First-principles data

Within SevenNet-l3i5 (machine-learned potential), orthorhombic AsTaO4 (space group Cmc21, no. 36) is found to have a volume of 13.7 Å^3/atom. Y2Ir4InGe3 (space group P-4m2) was studied in PET-OMat-S (machine-learned potential), where its volume equals 18.8 Å^3/atom. rhombohedral NaInSe2 (space group R-3m, no. 166) was studied in SevenNet-l3i5 (machine-learned potential), where its volume equals 24.8 Å^3/atom. In experiments on it, the volume is 23.79 Å³/atom (diffraction). Within EAM (force field), orthorhombic Fe6CoPtNi4 (space group Amm2, no. 38) is found to have a volume of 11.5 Å^3/atom. monoclinic C2H12B2N2 (space group P21/c, no. 14) (at p = 6 GPa) was studied in DFT (LDA), where its volume equals 5.5 Å^3/atom. Experiment gives C2H12B2N2 (P21/c) at ambient pressure a volume of 7.55 Å³/atom (100 K, diffraction). Within DFT-r2SCAN, tetragonal SbSO (space group I4/mmm, no. 139) is found to have a volume of 17.5 Å^3/atom. orthorhombic Mg2Cd3S3Se2 (space group Imm2, no. 44) was studied in DFT-HSE06, where its volume equals 25.7 Å^3/atom. Within r²SCAN+rVV10, Nb2Ru (space group I4/mmm) is found to have a volume of 16.6 Å^3/atom.